In the lab, AgAlSe2 (I-42d) shows a band gap of 2.55 eV (chalcopyrite). chalcopyrite silver aluminium selenide was studied in LDA, where its computed least direct gap equals 1.05 eV. EuOs4Sb12 (space group Im-3) was studied in r²SCAN+D3, where its volume equals 23.8 Å³/atom. Within LDA, hafnium indium carbide MAX phase is found to have an energy of formation of -0.79 eV/atom. Measurements on FeSe2 (Pnnm) find a volume of 16.52 Å³/atom (198 K, diffraction). Within r²SCAN, at 300 K with vibrations, marcasite-type FeSe2 (space group Pnnm) is found to have a volume of 16.6 Å³/atom. When Ir2Ho (Fd-3m) is measured, a = 7.49 Å (diffraction). Within OFR2, Ir2Ho (space group Fd-3m) is found to have a lattice constant a of 7.478 Å. strontium thiogallate (SrGa2S4) (space group Fddd) was studied in BLYP (remark: of the electrons alone, at long wavelengths), where its refractive index equals 2.25 and its birefringence equals 0.269. As measured, ZrSi2 (Cmcm) has a volume of 16.79 Å³/atom (diffraction). Within PET-OMat (a learned potential that was trained on PBE), at its own relaxed structure and not DFT's, C49 zirconium disilicide is found to have a volume of 16.8 Å³/atom. When Na2SiO3 (Cmc21) is measured, the volume is 12.58 Å³/atom (diffraction). Within r²SCAN+D4, sodium metasilicate (Na2SiO3) (space group Cmc2_1) is found to have a volume of 12.6 Å³/atom. Na6Si3OS8 (space group P2_1/c) was studied in optB86b-vdW, where its energy of formation equals -1.26 eV/atom. Measurements on LuFeO3 (Pnma) find a volume of 10.94 Å³/atom (diffraction). orthorhombic LuFeO3 (space group Pnma) was studied in optB88-vdW, where its volume equals 11.0 Å³/atom. When Pt3Li2B (P4332) is measured, a = 6.755 Å. Pt3Li2B (space group P4_332) was studied in PBE0, where its lattice constant a equals 6.781 Å. Experimentally, ZrCl2 (phase not stated) has a formation enthalpy of -502 kJ/mol (298.15 K). Within PET-MAD (a learned potential that was trained on r²SCAN), at its own relaxed structure and not DFT's, 3R-zirconium dichloride (space group R3m) is found to have an energy of formation of -1.97 eV/atom. Within HSE06, chalcopyrite zinc tin arsenide is found to have a bulk modulus of 61 GPa. As measured, TbVO4 (I41/amd) has a C11 of 240 GPa and a C12 of 55 GPa. Within AM05, zircon-type terbium vanadate is found to have an isotropic shear modulus of 50.8 GPa, an isotropic Young's modulus of 135 GPa, an isotropic Poisson's ratio of 0.332, an elastic constant C11 of 241 GPa, an elastic constant C12 of 46.0 GPa and an elastic constant C13 of 84.6 GPa. defect chalcopyrite HgGa2S4 (space group I-4) was studied in r²SCAN, where its energy of formation equals -0.67 eV/atom. SnVRh2 (space group I4/mmm) was studied in BLYP (remark: in its own antiferromagnetic order), where its net moment equals 0.00 μB/atom. In the lab, Ag2MoI4O14 (C2/c) shows a volume of 14.80 Å³/atom (293 K, diffraction). Ag2MoI4O14 (space group C2/c) was studied in r²SCAN0, where its volume equals 14.7 Å³/atom. In experiments on ScPO4 (I41/amd), a = 6.574, c = 5.791 Å (diffraction). Within r²SCAN+D3, zircon-type ScPO4 (space group I41/amd) is found to have a lattice constant a of 6.566 Å and a lattice constant c of 5.785 Å. AlTa4C3 (space group P6_3/mmc) was studied in rVV10, where its elastic constant C33 equals 365 GPa, its elastic constant C44 equals 171 GPa and its elastic constant C66 equals 138 GPa. In experiments on NdPO4 (P21/c), the refractive index is 1.795 (monazite, at 589 nm, middle principal value, natural mineral). neodymium phosphate (NdPO4) (space group P2_1/c) (using r2SCAN+D4 cell and atomic positions) was studied in r²SCAN (remark: of the electrons alone, at long wavelengths), where its refractive index equals 1.82 and its birefringence equals 0.0685. monoclinic lanthanum vanadate was studied in HSE06, where its highest phonon at Γ with LO-TO splitting equals 967 cm⁻¹. Measurements on P4S3 (Pnma) find a = 10.456, b = 9.548, c = 13.625 Å (diffraction, on the paper's own axes). Within RPBE, α-phosphorus sesquisulfide (remark: it relaxed far from the starting structure) is found to have a lattice constant a of 13.433 Å, a lattice constant b of 12.234 Å and a lattice constant c of 16.225 Å. ZnErCsTe3 (space group Cmcm) was studied in HSE06+D3, where its energy of formation equals -1.27 eV/atom. When AlPt (P213) is measured, the formation enthalpy is -199.9 kJ/mol (quoted from the de Boer and Pretorius compilations). Within r²SCAN+rVV10, FeSi-type AlPt is found to have an energy of formation of -1.09 eV/atom.